Computed values

Crystal  Symmetry  System  lab value  Theory  Remark  Theoretical largest energy gap near the Fermi level [eV]  Theoretical electronic gap between occupied and empty levels [eV]
wurtzite-derived Mg2PN3  -  -  band gap = 5.3 eV (powder, N K-edge X-ray emission and absorption spectroscopy)  DFT-LDA  -  3.617  3.617
trigonal Ba3Ru2NiO9  P-3m1  -  -  r2SCAN-L  not the ground state  0.301  0.301
In8SeS7  Pm  Br substituting for S (site 1 of 7), 1 in 14  -  HSE06 hybrid DFT  -  1.324  0.000
monoclinic CaP2O4H4  C2/c  Cl substituting for O (2-fold site), 1 in every 16 substituted  -  optB86b-vdW  -  2.634  0.915